Computed values

Crystal; Symmetry; System; Functional; Remark; Result; expt.
Pd4 Pt1; R3̄m; +1% uniaxial strain along [0001]; r2SCAN meta-GGA; -; density of states within about 0.2 eV of the Fermi energy 1.855 states/eV per atom; -
Fe1 Pt1; R3̄m; -; GGA-PBEsol; -; "density of states within about 0.2 eV of the Fermi energy 0.769 states/eV per atom; mean carrier speed at the Fermi energy 4.398 10⁵ m/s; spin polarization near the Fermi level -49.84 %; largest local magnetic moment (spin contribution) 2.842 μ_B"; Fe1 Pt1 (P4/mmm): ordered moment 2.8 μB (for Fe, by neutron diffraction, on a bulk sample)
B1 ZrN; -; -; TPSS; -; "density of states within about 0.2 eV of the Fermi energy 0.323 states/eV per atom; mean carrier speed at the Fermi energy 10.44 10⁵ m/s"; -
Ba2 Cu2 P1 Sb1; P6̄m2; +3% biaxial strain in the (0001) plane; PBE+D4; doubtful; density of states within about 0.2 eV of the Fermi energy 0.141 states/eV per atom; -